cubic Fe2MnGa (Fm-3m, cubic) / BLYP / lattice constant a: 5.767 Å
hexagonal CaZnOS (calcium zinc oxysulfide) (P63mc, hexagonal) / r2SCAN / ΔEf: -2.10 eV/atom
lacunar spinel AlV4S8 (F-43m, cubic) / optB86b-vdW / ΔEf: -1.09 eV/atom
galena (lead sulfide) (Fm-3m, cubic) / r2SCANh / zone-center transverse-optic mode frequency ωTO: 32.2 cm⁻¹; vs measured: zone-centre TO phonon 67 cm⁻¹ (NaCl type, 77 K)
lead hexaferrite (PbFe12O19) / LDA / V/N: 8.9 Å^3/atom; vs measured: volume 10.44 Å³/atom (diffraction)
monoclinic Zn2MoO4(TeO3) (P21, monoclinic) / HSE06 / calculated band gap: 4.88 eV
monoclinic Ca4PrO(BO3)3 (praseodymium calcium oxyborate) (Cm, monoclinic) / r2SCAN / ΔEf: -3.20 eV/atom
C15 HoRh2 / r2SCAN / lattice constant a: 7.461 Å; vs measured: a = 7.426 Å (C15 Cu2Mg type)